Simulation summary

r2SCAN run on NaLiVNbS6 (R3, rhombohedral) finished: theoretical VBM–CBM gap = 0.91 eV
PBE run on HfMoC (P31m, trigonal) finished: theoretical VBM–CBM gap = 0.00 eV
mBJ run on double perovskite LiSr2ReO6 (Fm-3m, cubic) finished: theoretical VBM–CBM gap = 2.73 eV
GW (G₀W₀@PBE) run on ordered W0.75Mo0.25S2 (Pmm2, orthorhombic), -1.2% biaxial strain in the (010) plane finished: theoretical VBM–CBM gap = 1.28 eV [measured: W0.75Mo0.25S2 (alloy, P63/mmc): optical gap = 1.9 eV (1 layer, reflectance contrast at room temperature)]
PBE run on ordered GeS0.25Se1.75 (C2, monoclinic), +1% biaxial strain in the (010) plane finished: theoretical VBM–CBM gap = 1.72 eV
PBE run on ordered TiPtSi0.5Ge0.5 (P-4m2, tetragonal), -3.6% uniaxial strain along [100], other dimensions held finished: theoretical VBM–CBM gap = 0.75 eV
PBE0@PBE run on GeO2 (P3221), at 9 GPa finished: theoretical VBM–CBM gap = 5.98 eV [measured: GeO2 (hexagonal, quartz type, P3121) at ambient pressure: band gap = 6.6 eV]
PBE0@PBE run on silica (P6222, hexagonal), +1% uniaxial strain along [0001], other dimensions held finished: theoretical VBM–CBM gap = 8.08 eV [measured: unstrained SiO2 (phase not stated): band gap = 9.0 eV (indirect)]
PBEsol run on hexagonal chromium disilicide, +2.4% uniaxial strain along [0001] finished: theoretical VBM–CBM gap = 0.37 eV [measured: unstrained CrSi2 (C40 hexagonal, P6222): band gap = 0.35 eV (indirect)]
PBEsol run on Li8PbO6 (R-3), on the lattice of Li8VO6 finished: theoretical VBM–CBM gap = 3.30 eV
LDA run on calomel (mercurous chloride) finished: theoretical VBM–CBM gap = 2.20 eV [measured: band gap = 3.5 eV]
HSE06@PBE run on GeSi7C8 (P3m1), +0.75% shear strain between [1-100] and [0001] finished: theoretical VBM–CBM gap = 2.89 eV
rev-vdW-DF2 run on Ge2As2Te5 (P-3m1, trigonal), -3.6% biaxial strain in the (0001) plane, other dimensions held finished: theoretical VBM–CBM gap = 0.00 eV
B3LYP run on ordered In0.6Ga0.4P0.6As0.4 (R3m, rhombohedral), at 1 GPa finished: theoretical VBM–CBM gap = 1.18 eV
PBE run on rock salt aluminum nitride, -0.8% biaxial strain in the (111) plane finished: theoretical VBM–CBM gap = 4.77 eV [measured: unstrained AlN (P63mc): band gap = 6.28 eV]
PBE run on Li2TlAl (Fm-3m, cubic) finished: theoretical VBM–CBM gap = 0.00 eV
PBEsol run on YSb3Te6, free-standing 2D crystal, on the lattice of BiSb3Te6 finished: theoretical VBM–CBM gap = 0.83 eV
HSE06@PBE run on ordered Mg0.75Zn0.25Se (P-6m2, hexagonal) finished: theoretical VBM–CBM gap = 1.57 eV
PBE0@PBE run on ordered AlTe0.25Se0.25S0.5 (P3m1, trigonal) finished: theoretical VBM–CBM gap = 1.67 eV
PW91 run on Be2Mn (P63/mmc, hexagonal) finished: theoretical VBM–CBM gap = 0.00 eV
PBE0@PBE run on SnSiC2 (R3m), on the lattice of PbSiC2 finished: theoretical VBM–CBM gap = 2.40 eV
PBEsol run on LuW6Sn6 (P6/mmm, hexagonal) finished: theoretical VBM–CBM gap = 0.00 eV
PBE0@PBE run on cubic double perovskite strontium magnesium tungstate finished: theoretical VBM–CBM gap = 5.35 eV [measured: Sr2MgWO6 (phase not stated): optical gap = 3.6 eV (absorption onset, approximate)]
SCAN run on Si5C7 (Amm2, orthorhombic) finished: theoretical VBM–CBM gap = 0.00 eV